First-principles data

compound & symmetry & case & experiment & method & remark & result \\
\hline
CuNi & P-6m2 & on the lattice of PdNi & - & GGA-PBEsol & - & ρλ along the c-axis 13.61 10⁻¹⁶ Ω m² \\
Al4PAs3 & Amm2 & - & - & GGA-PBEsol & without LO-TO splitting & highest Γ-point phonon frequency 400 cm-1 \\
VSe2 & - & sheet & - & LDA & - & magnetization M 0.00 μB per atom \\
Ge1 Hf3 O8 & Cmmm & - & - & GGA-PBEsol & doubtful & harmonic mean of the directional hole effective masses 0.818 m₀ \\
Cl3 Ga4 N3 & - & two-dimensional (2D) nanosheet & - & LDA & - & electron band mass 0.37 m₀ \\
ZnHgSeTe & Pmm2 & +1.5% biaxial strain in the (001) plane & - & GGA-PBEsol & - & mean atomic volume 28.4 Å3/atom \\
Cd2 Cl1 P1 & P3m1 & lattice fixed to that of Cd2AsCl & - & GGA-PBE & - & theoretical band gap 0.00 eV \\
Ga1 N8 Sc1 Y6 & C2/m & +1% axial strain in the [001] direction & - & GGA-PBE & - & a-axis lattice constant 22.08 Å; unit cell dimension b 3.371 Å; length of lattice vector c 5.990 Å; mass per unit volume 5.697 g/cm3; average nearest-neighbour interatomic distance 2.356 Å; shortest Y nearest-neighbour distance 2.372 Å \\
ordered In0.75Ga0.25N & Pm-3m & - & - & PET-OMAD-S (machine-learned potential) & - & mean atomic volume 11.9 Å3/atom \\
YCo3 & R-3m & - & net moment 0.45 μB/atom (by vibrating-sample magnetometry, on a powder) & GGA-PBEsol & - & magnetization M 0.82 μB per atom \\
2H-silver & - & - & - & PET-OMat-S (machine-learned potential) & - & lowest zone-center optical phonon frequency (negative if imaginary) 65.72 cm-1 \\
La2ScAlO6 & R-3 & - & - & GGA-PBEsol & doubtful: it includes the strain energy of another functional's geometry & ΔEf -3.52 eV/atom \\
Co1 Ni1 Ru1 & Imm2 & - & - & GGA-PBEsol & - & mass per unit volume 10.78 g/cm3; average nearest-neighbour interatomic distance 2.479 Å; a-axis lattice constant 2.554 Å; unit cell dimension b 3.529 Å; length of lattice vector c 7.472 Å; average distance from the Ru site to its 12 nearest neighbors 2.513 Å \\
layered alpha-lithium aluminum oxide & - & (0001) plane strained biaxially by +1.2% & unstrained LiAlO2 (P41212): volume 10.43 Å³/atom (345 K, diffraction) & SevenNet-l3i5 (machine-learned potential) & - & mean atomic volume 8.5 Å3/atom \\
AgHF2 (silver bifluoride) & R-3m & - & - & RPBE & - & C33 42.28 GPa; C44 0.94 GPa \\
Fe2 Ir1 Ni1 & P3m1 & - & - & MACE-MPA-0 (machine-learned potential) & without LO-TO splitting & highest Γ-point phonon frequency 254 cm-1 \\
Ga2 Se1 Te2 & R-3m & - & - & LDA & - & ΔEf -0.24 eV/atom \\
NiPt & R-3m & no spin & Pt0.5Ni0.5 (alloy, disordered fcc, Fm-3m): band gap 0 eV (a metal, no gap) & GGA-PBE & - & theoretical band gap 0.00 eV \\
Ca1 Fe2 S4 & I41/amd & at 6 GPa & - & GGA-PBE & - & magnetization M 0.00 μB per atom \\
NbZr3O8 & I4/mmm & - & - & r²SCAN & doubtful & electronic DOS in a window of about ±0.4 eV centered on the Fermi energy 0.338 states/eV per atom \\
ordered W0.5Mo0.5Se2 & - & two-dimensional (2D) nanosheet, under an in-plane biaxial strain of +2% & - & GGA-PBE & without LO-TO splitting & highest Γ-point phonon frequency 326 cm-1 \\
kappa-Fe3AlC & Pm-3m & - & a = 3.758 Å (CaTiO3 type) & GGA-PBEsol & - & a-axis lattice constant 3.713 Å; mass per unit volume 6.702 g/cm3; average nearest-neighbour interatomic distance 2.010 Å; shortest Fe nearest-neighbour distance 1.856 Å; maximum distance from Fe to its first-shell neighbors 1.856 Å \\
Ba1 Cu1 F4 & Cmc21 & -2% axial strain in the [100] direction & - & GGA-PBEsol & doubtful & average transverse strain 0.862 % \\
Cd1 Mn2 Te4 Zn1 & R3m & - & - & SCAN & - & maximum local spin moment 4.438 μ_B \\
scheelite strontium tungstate & I41/a & at 6 GPa & - & PET-OMAD-S (machine-learned potential) & - & lowest zone-center optical phonon frequency (negative if imaginary) 58.47 cm-1 \\
ScTaO4 (scandium tantalate) & Cmmm & - & - & GGA-PBEsol & - & mean atomic volume 11.8 Å3/atom \\
Co1 Cr4 Mg1 O8 & F-43m & - & - & PBE+U & - & ΔEf -2.38 eV/atom \\
bixbyite In2O3 & Ia-3 & - & formation enthalpy -222.47 kcal/mol (298 K) & GGA-PBE & doubtful: it includes the strain energy of another functional's geometry & ΔEf -1.58 eV/atom \\
Co2 Ir1 Ni1 & Pmm2 & - & - & GGA-PBE & - & electronic DOS in a window of about ±0.2 eV centered on the Fermi energy 1.062 states/eV per atom; average electron speed at the Fermi level 2.607 10⁵ m/s; spin polarization near the Fermi level -29.26 %; maximum local spin moment 1.889 μ_B \\
Cd2Zn2S3Se & P3m1 & +1.5% uniaxial strain along [0001] & - & GGA-PBEsol & - & a-axis lattice constant 3.974 Å; length of lattice vector c 13.37 Å; mass per unit volume 4.820 g/cm3; average nearest-neighbour interatomic distance 2.423 Å; shortest Se nearest-neighbour distance 2.446 Å; maximum distance from Se to its first-shell neighbors 2.458 Å \\
Cr1 Mo1 O4 & Cmm2 & +2% axial strain in the [100] direction & - & GGA-PBE & - & magnetization M 0.00 μB per atom \\
Al2 In3 N6 Sc1 & P31m & lattice fixed to that of Ga3ScAl2N6 & - & GGA-PBEsol & - & average nearest-neighbour interatomic distance 1.887 Å; average distance from the In site to its 4 nearest neighbors 2.023 Å \\